First-principles data

1. MoFe3Al6Si2 (P4/mmm), no spin: DFT (r2SCAN) shear modulus 124 GPa, Young's modulus 300 GPa
2. FrRaHgSb (#216): DFT (r2SCAN) net magnetic moment 0.00 μB per atom
3. FeNi2Pt2 (#83), (111)-oriented surface: DFT (r2SCAN) surface energy 2.09 J/m²
4. Mg2ScCr3O6(CO3)2 (P1): DFT (r2SCAN) bulk modulus 118 GPa
5. Cd2SnSiP4 (#82): DFT (r2SCAN) shear modulus 36 GPa, Young's modulus 93 GPa
6. Tl3In2O5(OH)5 (#62): r2SCAN+rVV10 bulk modulus 105 GPa
7. LiV2Co2Pd7 (#123): DFT-PBEsol formation energy -0.22 eV per atom
8. Ba2MgIrO6 (#164): DFT (r2SCAN) shear modulus 67 GPa, Young's modulus 170 GPa
9. HfTiMn2 (Fm-3m): DFT (r2SCAN) largest atomic moment 3.03 μB, magnetisation 0.64 T, size of the spin polarisation at Fermi level 58 %
10. Cs2Ag3ZrF12 (C2): hybrid DFT (HSE06) theoretical least direct gap 2.73 eV
11. Mn3B2N (Cmmm): DFT (r2SCAN) net magnetic moment 0.00 μB per atom
12. CrP2N5 (#15): r2SCAN+rVV10 largest atomic moment 0.86 μB, magnetisation 0.11 T, size of the spin polarisation at Fermi level 100 %, lead of parallel spins over the best other order 14 meV per magnetic atom
13. RuIrTeO6 (#4): r2SCAN+rVV10 formation energy -1.06 eV per atom
14. MnRu2Se5 (#4): DFT (r2SCAN) largest atomic moment 4.29 μB, magnetisation 0.00 T, lead of parallel spins over the best other order -183 meV per magnetic atom
15. Li2AgF6 (C2/m): DFT (r2SCAN) shear modulus 33 GPa, Young's modulus 82 GPa
16. CdCr2Se4 spinel: r2SCAN+rVV10 bulk modulus 76 GPa [experiment: bulk modulus 81 GPa (powder, 300 K, synchrotron XRD in helium)]